| Formula | Symmetry | Case | Functional | Remark | Volume [Å³ per atom] | measured |
|---|---|---|---|---|---|---|
| BiSbTe3 | No. 160 | - | vdW-DF-C09 | - | 33.6 | - |
| CuInI4 | R-3m | +1.5% biaxial strain in the (0001) plane | PBE+D3(BJ) | - | 32.1 | - |
| NbMoCN | C2 | -1% biaxial strain in the (001) plane | PBEsol | - | 10.3 | - |
| GaAl2N3 | No. 8 | ordered Cm structure with 44% unlike-atom pairs | PBEsol | - | 10.8 | - |
| MnNi2Ge2 | Cmcm | - | PET-MAD-S 1.6 (machine-learned potential) | doubtful | 13.5 | - |
| NbFeSb | F-43m | - | PBE | - | 17.6 | - |
| WRu2Co | No. 123 | - | PBEsol | - | 13.1 | - |
| HfTi2NbSi8 | No. 38 | under biaxial strain of +1.5% in the (001) plane | PBEsol | - | 14.8 | - |
| Zr2Pt3S2Se8 | No. 164 | - | PBE+D3(BJ) | - | 21.5 | - |
| 2H-tungsten telluride | - | - | rev-vdW-DF2 | - | 26.6 | - |
| Ge3SSe2 | No. 71 | - | LDA | - | 20.2 | - |
| In5AlP6 | No. 115 | at 1.5 GPa | PET-OMAD-S (machine-learned potential) | - | 24.0 | - |
| WMo | No. 65 | under biaxial strain of -3% in the (001) plane | PBEsol | - | 15.0 | - |
| SrBaTi2O6 | No. 123 | under biaxial strain of +1% in the (001) plane | PBEsol | - | 12.3 | - |
| YNb | No. 8 | -3% uniaxial strain parallel to [100] | PBE | - | 24.5 | - |
| Ba2BiTaO6 | No. 25 | - | AM05 | - | 17.8 | - |
| ScAlN2 | No. 8 | - | r2SCAN+D3(BJ) | - | 9.8 | - |
| Sn2HfZrO6 | P4/mmm | - | MACE-MPA-0 (machine-learned potential) | - | 14.5 | - |
| δ-titanium mononitride | - | - | PBE | - | 9.6 | volume 9.51 Å³/atom (diffraction) |
| copper iron tin sulfide (Cu2FeSnS4) | No. 42 | - | PET-OMat-S (machine-learned potential) | - | 20.0 | Cu2FeSnS4 (P-42m): volume 19.84 Å³/atom (diffraction) |
| WMoN2 | No. 194 | +3% uniaxial strain parallel to [1-100] | PBEsol | - | 10.0 | - |
| LiDyCo | Pnma | - | PBE | - | 17.8 | - |
| TaNb2C3 | No. 164 | under biaxial strain of +0.8% in the (0001) plane | PBE | - | 11.3 | - |
| Hf4WC5 | No. 166 | +0.8% uniaxial strain parallel to [0001] | PBE | - | 11.9 | - |